{"compound": "GeSi2", "space_group": "P-3m1, No. 164", "system": "-1.2% uniaxial strain along [1-100]", "method": "HSE06@PBE", "computed lowest direct bandgap [eV]": 1.907}
{"compound": "ordered Zn0.5Hg0.5S", "space_group": "P-4m2, No. 115", "system": "+1.5% uniaxial strain along [100], other dimensions held", "method": "hybrid DFT (HSE06)", "computed lowest direct bandgap [eV]": 1.577}
{"compound": "Cs2Ag2SiGeO6", "space_group": "C2, No. 5", "method": "DFT (PBE)", "computed lowest direct bandgap [eV]": 1.701}
{"compound": "gallium aluminum antimonide (GaAl5Sb6)", "space_group": "Cm, No. 8", "method": "HSE06@PBE", "computed lowest direct bandgap [eV]": 1.411}
{"compound": "Ba3B2N4", "space_group": "P212121", "system": "+2.4% biaxial strain in the (001) plane", "method": "r2SCAN+D3(BJ)", "computed lowest direct bandgap [eV]": 3.098}
{"compound": "silver gallium aluminum oxide (Ag2GaAlO4)", "space_group": "C2/m, No. 12", "method": "HSE06@PBE", "computed lowest direct bandgap [eV]": 2.719}
{"compound": "SnSi11", "space_group": "P-4m2", "method": "GW (G0W0 from PBE)", "computed lowest direct bandgap [eV]": 0.795}
{"compound": "In3GaP4", "space_group": "P-4m2", "system": "+1.6% biaxial strain in the (001) plane", "experiment": "In0.75Ga0.25P (P63mc): band gap = 1.6 eV (nanostructure, 10 K, photoluminescence assigned to band-to-band emission)", "method": "HSE06@PBE", "computed lowest direct bandgap [eV]": 1.133}
{"compound": "I2O5", "space_group": "P21/c, No. 14", "system": "+1.5% biaxial strain in the (010) plane", "method": "HSE06@PBE", "computed lowest direct bandgap [eV]": 4.122}
{"compound": "GaBO2Se", "space_group": "Ima2, No. 46", "method": "rSCAN", "computed lowest direct bandgap [eV]": 2.053}
{"compound": "SnGeSc2Sb2S8", "space_group": "C222, No. 21", "system": "+4.5% biaxial strain in the (001) plane", "method": "HSEsol", "computed lowest direct bandgap [eV]": 0.390}
{"compound": "potassium palladium chloride (K2PdCl4)", "space_group": "P4/mmm, No. 123", "experiment": "optical gap = 1.83 eV (single crystal, 8 K, optical absorption)", "method": "hybrid DFT (HSE06)", "computed lowest direct bandgap [eV]": 2.855}